formula & space group & observed & functional & volume [Å³ per atom] \\
\hline
triclinic MgZrZnSn & P$\bar{1}$, #2 & - & HSE & 19.6 \\
tetragonal RuRh$_4$Pt$_4$ & I4/mmm, #139 & - & GGA-PBEsol & 14.2 \\
orthorhombic RuNi$_3$Pt$_2$ & Amm2, #38 & - & GGA-PBEsol & 12.7 \\
SrTe2 & C2/c & - & r²SCAN & 37.0 \\
monoclinic Tl$_2$HfSe$_3$ & P2$_1$/m, #11 & volume = 27.78 Å³/atom (296 K, diffraction) & GGA-PBEsol & 27.1 \\
monoclinic Sc$_6$Zn$_6$Sn$_2$Si & C2/m, #12 & - & GGA-PBEsol & 17.9 \\
rhombohedral Pb$_2$HfZrO$_6$ & R$\bar{3}$, #148 & - & MACE-MPA-0 (machine-learned potential) & 14.4 \\
tetragonal Rb$_2$WClI$_4$Br & I4mm, #107 & - & GGA-PBEsol & 35.6 \\
orthorhombic HfNi$_5$RuZn & Amm2, #38 & - & r²SCAN & 12.4 \\
tetragonal Hf$_2$Au$_2$In & P4$_2$/mnm, #136 & - & r2SCAN+rVV10 & 19.6 \\
monoclinic Sc$_2$BiSbS$_4$ & C2, #5 & - & r²SCAN & 24.3 \\
triclinic In$_5$AlAs$_4$P$_2$ & P1, #1 & - & HSE & 26.4 \\